Simulation summary

## GeSc2Se2Te2 (Imm2, orthorhombic)
DFT (PBEsol) results
atomic volume: 25.3 Å³ per atom

## CuAu-ordered Ga2PAs, +1% [001] uniaxial strain, lateral dimensions fixed
DFT (PBEsol) results
strain energy per atom: 0.675 meV atom⁻¹
longitudinal stress in uniaxial tension (+) or compression (−): 1.198 GPa

## CsYCdSe3 (Cmcm, orthorhombic), under +2.4% shear between [010] and [001]
HSE06@PBE results
calculated direct gap E_g,dir: 3.070 eV
lab value: CsYCdSe3 (Cmcm): optical gap 2.54 eV (for light along the 11.1 Å axis, at an unstated temperature, by optical absorption, on a single crystal)

## ZrCu2Ag (Fm-3m, cubic)
DFT (PBEsol) results
formation energy from the elements: -0.11 eV per atom

## RuO2 (P42/mnm)
DFT (PBE) results
formation energy from the elements: -1.02 eV per atom
lab value: formation enthalpy -305 kJ/mol (tetragonal, 298 K)

## IrNi7Si8 (Cm)
GFN1-xTB (tight binding) results
remark: doubtful: it relaxed to a cell whose proportions differ from the given one's by over 8%
atomic volume: 14.0 Å³ per atom

## W2Mo2Se7Te (Pm, monoclinic), (100) in-plane biaxial strain of +1.5%, no out-of-plane cell relaxation
rev-vdW-DF2 results
CBM effective mass: 0.78 m0

## SiGe (I-4m2, tetragonal), -2.4% isotropic strain within the (001) plane
DFT (PBE) results
m_h* (harmonic average over directions): 0.133 m0
strain energy per atom: 11.67 meV atom⁻¹
average in-plane stress (tensile positive): -3.570 GPa

## Ta3WO8 (Cmmm, orthorhombic)
WC results
calculated energy gap: 0.00 eV

## CsMn2F6 (Fd-3m, cubic)
PBE+U results
largest atomic spin magnetic moment: 4.360 μB

## Cd3ZnSe2Te2 (P3m1, trigonal), uniaxial [0001] strain of -4.5%
DFT (PBEsol) results
remark: without LO-TO splitting
highest-frequency Γ mode without LO–TO splitting: 235 cm⁻¹

## YGaN2 (P3m1, trigonal), +1.2% isotropic strain within the (0001) plane
DFT (PBE) results
remark: doubtful
ε_∞ (isotropic average): 7.444